Crystal	Symmetry	Case	Functional	Remark	Result	experiment
HfZr2NbO8	P-4m2	+1.5% (001) biaxial strain, out-of-plane dimension fixed	r2SCAN meta-GGA	doubtful: the average over energy may be far from the value at the Fermi level itself, and can even change the other way	near-Fermi-level density of states (DOS, window half-width ≈ 0.4 eV) 0.247 states/eV per atom	-
rutile tungsten(IV) oxide	P4_2/mnm	-	GGA-PBEsol	doubtful	near-Fermi-level density of states (DOS, window half-width ≈ 0.4 eV) 0.240 states/eV per atom	-
Hf6CN5	P-3m1	-	WC	-	near-Fermi-level density of states (DOS, window half-width ≈ 0.4 eV) 0.271 states/eV per atom	-
B2 AuZn	-	-	SCAN	-	near-Fermi-level density of states (DOS, window half-width ≈ 0.4 eV) 0.230 states/eV per atom	-
ZrMoSi4	P2	biaxially strained by +1.6% in the (010) plane	r2SCAN meta-GGA	-	near-Fermi-level density of states (DOS, window half-width ≈ 0.4 eV) 0.260 states/eV per atom; total energy per atom referenced to zero strain 8.365 meV atom⁻¹; mean in-plane normal stress in the tension-positive convention 5.466 GPa	-
olivine FePO4	Pnma	-	GGA-PBEsol	not the ground state	near-Fermi-level density of states (DOS, window half-width ≈ 0.4 eV) 0.334 states/eV per atom; spin polarization near the Fermi level -33.68 %; maximum spin magnetic moment on a single atom 3.873 μB	ordered moment 4.15 μB (for Fe, at 2 K, by neutron diffraction, on a powder)
NiAg3In8	C2	-	GGA-PBE	doubtful	near-Fermi-level density of states (DOS, window half-width ≈ 0.4 eV) 0.373 states/eV per atom	-
ordered Zr0.375Ti0.625Si	Pmm2	under an applied pressure of 2 GPa	r2SCAN meta-GGA	-	near-Fermi-level density of states (DOS, window half-width ≈ 0.4 eV) 0.514 states/eV per atom	-
W3O8	Cmmm	+1.5% (001) biaxial strain, out-of-plane dimension fixed	GGA-PBE	doubtful	near-Fermi-level density of states (DOS, window half-width ≈ 0.4 eV) 0.338 states/eV per atom	-
RuCo3Si8	Cmmm	at 2.5 GPa	GGA-PBEsol	-	near-Fermi-level density of states (DOS, window half-width ≈ 0.4 eV) 0.407 states/eV per atom	-
MnP-type palladium monogermanide	Pnma	-	GGA-PBE	-	near-Fermi-level density of states (DOS, window half-width ≈ 0.4 eV) 0.287 states/eV per atom	-
Ni2AgTe4	Fd-3m	-	GGA-PBE	-	near-Fermi-level density of states (DOS, window half-width ≈ 0.4 eV) 0.616 states/eV per atom	-
hexagonal copper monoselenide	-	-	GGA-PBEsol	-	near-Fermi-level density of states (DOS, window half-width ≈ 0.4 eV) 0.329 states/eV per atom	-
Ta3Ru2Rh2Co5	Pmm2	-3% biaxial strain in the (001) plane	GGA-PBE	-	near-Fermi-level density of states (DOS, window half-width ≈ 0.4 eV) 0.974 states/eV per atom; mean in-plane normal stress in the tension-positive convention -12.07 GPa	-
NbWMo2Ge8	Pmmm	-1% [100] uniaxial strain	r2SCAN meta-GGA	-	near-Fermi-level density of states (DOS, window half-width ≈ 0.4 eV) 0.256 states/eV per atom	-
ScNb2VB4	P1	-	GGA-PBE	-	near-Fermi-level density of states (DOS, window half-width ≈ 0.4 eV) 0.455 states/eV per atom; energy relative to the ordered Amm2 structure -18.01 meV atom⁻¹	-
WIr3O8	R-3	biaxially strained by +2.4% in the (0001) plane	r2SCAN meta-GGA	-	near-Fermi-level density of states (DOS, window half-width ≈ 0.4 eV) 0.241 states/eV per atom	-
ScTa3Fe8	P3m1	no spin	WC	-	near-Fermi-level density of states (DOS, window half-width ≈ 0.4 eV) 1.449 states/eV per atom	-
NiAgAl3	P3m1	biaxially strained by +2.4% in the (0001) plane	GGA-PBE	-	near-Fermi-level density of states (DOS, window half-width ≈ 0.4 eV) 0.237 states/eV per atom; total energy per atom referenced to zero strain 12.95 meV atom⁻¹; mean in-plane normal stress in the tension-positive convention 5.313 GPa	-
Ti5V3Si8	Cmmm	+2% [001] uniaxial strain	GGA-PBEsol	-	near-Fermi-level density of states (DOS, window half-width ≈ 0.4 eV) 0.709 states/eV per atom; total energy per atom referenced to zero strain 2.268 meV atom⁻¹; σ_uniaxial (tensile > 0) 2.620 GPa	-
HfNbTi2O8	Pmmm	biaxially strained by -2.4% in the (001) plane	optB88-vdW	-	near-Fermi-level density of states (DOS, window half-width ≈ 0.4 eV) 0.381 states/eV per atom	-
Sn3VS8	Pmm2	-	DFT-LDA	-	near-Fermi-level density of states (DOS, window half-width ≈ 0.4 eV) 0.435 states/eV per atom; maximum spin magnetic moment on a single atom 0.000 μB	-
NbSi5C6	P3m1	biaxially strained by +1.6% in the (0001) plane	GGA-PBEsol	-	near-Fermi-level density of states (DOS, window half-width ≈ 0.4 eV) 0.192 states/eV per atom; total energy per atom referenced to zero strain 8.269 meV atom⁻¹; mean in-plane normal stress in the tension-positive convention 7.956 GPa	-
MnNiS2	Fd-3m	-	DFT-LDA	-	near-Fermi-level density of states (DOS, window half-width ≈ 0.4 eV) 0.750 states/eV per atom; spin polarization near the Fermi level -11.37 %; maximum spin magnetic moment on a single atom 3.063 μB; energy relative to the ordered R-3m structure 2.038 meV atom⁻¹	-